Calculated properties

We ran DFT-r2SCAN on a neutral interstitial Li atom (Li_i) in YSc5N6 (P-3m1) (pure-element reservoirs, 36-atom supercell) and found that its formation enthalpy is 2.32 eV.
We ran DFT-PBE on TiNbC2 (P4/mmm) and found that its DOS within ~0.2 eV of E_F is 0.317 states/eV per atom and its mean magnitude of the group velocity on the Fermi surface is 6.280 10⁵ m/s.
We ran PET-OMat-S (machine-learned potential) on Ti3CrMo2N6 (P-6) and found that its K_0 is 258 GPa.
When Mn2AgAl (P4/mmm) is calculated with revTPSS (remark: not the ground state), the DOS within ~0.4 eV of E_F is 0.730 states/eV per atom, the spin polarisation near the Fermi level is -43.04 % and the highest spin magnetic moment among all atomic sites is 2.896 Bohr magnetons.
When a neutral O vacancy (VO) (next to 2 Hf) in Ba3HfTi2O9 (Cmm2) (pure-element reservoirs, 30-atom supercell) is calculated with optB88-vdW (remark: doubtful: it includes the strain energy of another functional's geometry), the formation enthalpy is 7.36 eV.
When neutral Cu on the Mg site (CuMg) in C15 MgCu2 (Cu-rich environment, 24 atoms per supercell) is calculated with DFT-PBE, the formation enthalpy is 0.31 eV.
We ran PET-OMAD-S (machine-learned potential) on In2GaAsP2 (P4mm) and found that its formation energy per atom is 0.00 eV per atom.
We ran PET-OMat-S (machine-learned potential) on a neutral Ge vacancy (VGe) (site 1 of 2) in GeSiO4 (Pmmm) (pure-element reservoirs, 36-atom supercell) and found that its formation enthalpy is 10.27 eV.
When a sheet of WReSe4 (Cm) (2 layers thick) is calculated with PBE+rVV10L, the DOS within ~0.2 eV of E_F is 0.399 states/eV per atom.
When the (11-20) surface of Na2TaNbO6 (R-3) (8.3 Å film) is calculated with DFT-PBE, the average nearest-neighbor distance ⟨d_NN⟩ is 1.996 Å, the geometric slab thickness excluding atomic radii is 7.626 Å and the shortest nearest-neighbor distance is 1.772 Å.
When a neutral C vacancy (VC) in Ti2HfCN2 (P3m1) (pure-element reservoirs, 24-atom supercell) is calculated with DFT-r2SCAN, the formation enthalpy is 1.83 eV.
We ran DFT-PBEsol on the (100) surface of Co2ZrSi2 (I4/mmm) (5.6 Å film) and found that its electron work function is 4.57 eV.
When the (11-20) surface plane of HgIn (R-3m) (d_slab = 9.3 Å) is calculated with PBE+D3 (remark: doubtful: it includes the strain energy of another functional's geometry), the surface energy σ is 0.51 J/m^2.
We ran r2SCAN+rVV10 on a sheet of ScBiSb2Te6 (Cm) (2 layers thick) and found that its harmonic mean of the directional hole effective masses is 0.858 m₀.
When HfTi2 (C2/m) is calculated with DFT-PBEsol, the shortest nearest-neighbor distance is 2.852 Å.
We ran HSE06@PBE on the (100) surface plane of rutile hafnium dioxide (d_slab = 12.1 Å) and found that its electron affinity χ is 3.17 eV. In experiments on HfO2 (phase not stated), the electron affinity is 2.5 eV.
When a substitutional Si impurity at the N site (SiN) (site 2 of 3) in GaAl5N6 (P31m) (substituted fraction x = 1/18) is calculated with DFT-PBEsol, the substitutional energy is 7.72 eV.
When the (001) surface plane of KMnS2 (C2/c) (d_slab = 7.3 Å) is calculated with PET-OMat-S (machine-learned potential), the surface energy σ is 0.52 J/m^2.
We ran DFT-PBE on the (11-20) surface plane of indium(III) nitride (d_slab = 3.6 Å) and found that its surface energy σ is 1.06 J/m^2.
We ran PET-OMAD-S+D3(BJ) (machine-learned potential) on a neutral Si vacancy (VSi) (site 3 of 4) in GeSi4C5 (R3m) (pure-element reservoirs, 40-atom supercell) and found that its formation enthalpy is 7.99 eV.
We ran DFT-PBE on InGaP2 (Cm) and found that its mean nearest-neighbour (NN) distance of gallium for a coordination number of 4 is 2.407 Å.
When InAlO3 (P63/mmc) is calculated with DFT-r2SCAN, the formation energy per atom is -2.55 eV per atom.
We ran r2SCAN+rVV10 on Lu2IrAgBi2 (R3m) and found that its DOS within ~0.4 eV of E_F is 0.098 states/eV per atom.
When the neutral Sn self-interstitial (Sn_i) in CaZrIn3Sn3 (P4mm) (32-atom host supercell) is calculated with DFT-PBE, the DOS within ~0.4 eV of E_F is 0.523 states/eV per atom.
When Y2Ni2BiSb (R3m) is calculated with DFT-PBEsol, the formation energy per atom is -0.84 eV per atom.
We ran DFT-PBEsol on a neutral Te vacancy (VTe) in Pt2SSe2Te (Cm) (pure-element reservoirs, 36-atom supercell) and found that its formation enthalpy is 1.90 eV.
We ran DFT-r2SCAN on a neutral C vacancy (VC) in HfNbCN (R3m) (28-atom host supercell) and found that its average outward breathing displacement of the defect's nearest neighbours is 0.092 Å and its largest displacement magnitude among host-lattice atoms is 0.097 Å.
We ran DFT-PBEsol on In4GaAs5 (R3m) and found that its a is 4.249 Å, its unit-cell parameter c is 52.08 Å, its ρ is 5.527 g cm⁻³, its average nearest-neighbor distance ⟨d_NN⟩ is 2.579 Å and its shortest nearest-neighbor distance is 2.456 Å.
We ran DFT-HSE06 on CZGSe (I-4) and found that its calculated largest energy gap near the Fermi level is 1.077 eV and its calculated E_gap (HOMO-LUMO) is 1.077 eV. Experiment gives it a band gap of 1.38 eV (powder, diffuse reflectance).
When the (110) surface plane of B2 CuZn (d_slab = 6.2 Å) is calculated with DFT-PBEsol, the electron work function is 4.75 eV.
When LiMgCo12P8 (P-6m2) is calculated with PET-OMat-S (machine-learned potential), the Voigt–Reuss–Hill shear modulus is 98.25 GPa, the polycrystalline Young's modulus (Hill) is 252.2 GPa, the c11 is 343.0 GPa, the c12 is 120.5 GPa, the c13 is 135.6 GPa and the c33 is 284.6 GPa.
When the (010) surface of Pt2SeTe3 (Cm) (8.0 Å film) is calculated with DFT-PBEsol, the electron work function is 4.93 eV.